First-principles data

Ta3Nb3Ga4 in Amm2, No. 38; PBEsol; mean atomic volume 16.4 A^3/atom
ZrTi5 in P-6m2, No. 187, at 5 GPa; MACE-MPA-0 (machine-learned potential); mean atomic volume 17.6 A^3/atom
Au4CuAgSn6 in P3m1, No. 156, uniaxially strained by +0.5% along [0001]; PBEsol; mean atomic volume 21.8 A^3/atom
α′-Ag3In in Pm-3m, No. 221; optB88-vdW; C44 34.82 GPa
Na3SrYSe4 in P-43m, No. 215; PET-OMat-S (machine-learned potential); mean atomic volume 32.9 A^3/atom
tantalum diarsenide in I4/mmm, No. 139; PET-MAD-S 1.6 (machine-learned potential); Voigt–Reuss–Hill shear modulus 93.10 GPa; modulus of elasticity (Hill average) 224.9 GPa; C11 233.6 GPa; C12 99.77 GPa; C13 58.39 GPa; C33 254.3 GPa
Pb7Bi4Se13 in C2/m, No. 12, uniaxially strained by -0.5% along [100]; PET-OMAD-S (machine-learned potential); mean atomic volume 28.5 A^3/atom [experiment: unstrained Pb7Bi4Se13 (C2/m): volume = 28.80 Å³/atom (300 K, diffraction)]
ZrNbMo2 in P2/m; PBE+U; density of states within about 0.2 eV of the Fermi energy 1.068 states/eV per atom
LiNbO3-type nickel titanium trioxide; r2SCAN; highest spin moment of any atom 1.599 μB [experiment: NiTiO3 (ilmenite, R-3): ordered moment = 2.25 μB (for Ni)]
BaSrRu2O6 in Amm2, No. 38, [100] axis strained by +1.5%, remaining dimensions unchanged; PBE (remark: doubtful); magnetic moment 0.10 μB/atom
Cs2SiP2 in Ibam, No. 72, uniaxially strained by -1.5% along [010]; HSE06@PBE; calculated band gap 2.08 eV
Mg4MnO5 in I4/mmm, No. 139; PBE; density of states within about 0.2 eV of the Fermi energy 0.039 states/eV per atom; spin polarisation near the Fermi level 25.96 %; highest spin moment of any atom 4.694 μB
indium metal in Im-3m, No. 229, [111] axis strained by +2%, remaining dimensions unchanged; MS2; density of states within about 0.2 eV of the Fermi energy 0.453 states/eV per atom; ⟨vF⟩ 15.57 10⁵ m/s; strain-induced change in total energy 1.800 meV per atom; axial stress under uniaxial loading (tensile positive) 1.037 GPa
HfPtSe4 in P2/m, No. 10; r²SCAN+D3(BJ); unit-cell edge length a 6.067 Å; b lattice parameter 3.741 Å; lattice parameter c 6.195 Å; density 8.145 g/cm3; average nearest-neighbor distance 2.565 Å; interaxial angle β in the conventional cell 91.59 °
Ru2SnSi in P2_1, No. 4; MACE-MPA-0 (machine-learned potential); Voigt–Reuss–Hill shear modulus 79.74 GPa; modulus of elasticity (Hill average) 204.7 GPa
SnGeO4 in Cmmm, No. 65; rigid-ion Morse (force field); bulk modulus B 247 GPa
Sc3AlN4 in P2_1/m, No. 11, biaxially strained by -1.2% in the (001) plane; r2SCAN; maximum first-shell bond length around aluminum 2.170 Å; ε⊥ (normal to the (001) plane) 0.466 %
NaCl-type strontium monotelluride; HSE06; calculated band gap 2.62 eV [experiment: smallest direct gap = 3.6 eV (optical spectroscopy)]
manganous sulfide in P6_3/mmc, No. 194; HSEsol; magnetic moment 0.00 μB/atom
B1 hafnium(IV) carbide; rSCAN; mean atomic volume 12.5 A^3/atom
PtIrCu2 in R3m, No. 160; SevenNet-l3i5 (machine-learned potential) (remark: without LO-TO splitting); ω_max(Γ) 237 1/cm
Au3InSb in P2/m, +3% uniaxial strain along [001]; PBEsol; unit-cell edge length a 5.879 Å; b lattice parameter 4.668 Å; lattice parameter c 7.882 Å; density 12.71 g/cm3; average nearest-neighbor distance 2.765 Å; shortest center-to-vertex distance in the In coordination polyhedron 2.724 Å
Ga2Al2P3As in Pm, No. 6, biaxially strained by +3.6% in the (100) plane; GFN1-xTB (tight binding); strain-induced change in total energy 23.85 meV per atom; mean in-plane stress σ∥ (positive = tensile) 4.558 GPa
Co2MoVP4 in P-6m2, No. 187; PBE; mean atomic volume 13.1 A^3/atom